Simulation summary

## Zr$_6$FeGa$_2$ (P-62m)
DFT (r2SCAN) results
V/N: 19.9 Å3/atom

## delafossite AgInO$_2$ (R-3m)
hybrid DFT (HSE06) results
calculated bandgap: 1.64 eV
measured: optical gap = 2.1 eV (from a Tauc plot, at an unstated temperature, by diffuse reflectance, on a powder)

## ZrTi3N4 (Cmmm)
r2SCAN+DMFT at 600 K with a fixed double counting, paramagnetic results
paramagnetic DMFT band gap: 0.0 eV
m*/m$_{band}$ (DMFT): 1.19
γ per formula unit (DMFT): 9.0 mJ/(mol K²)
instantaneous on-site magnetic moment m$_{inst}$ (DMFT): 1.448 Bohr magnetons
long-time local moment from DMFT: 0.10 Bohr magnetons

## Na$_3$Sc$_2$IrO$_6$ (C2/m)
hybrid DFT (HSE06) results
calculated direct gap E$_g$^dir: 4.26 eV
calculated E$_g$^SOC: 3.95 eV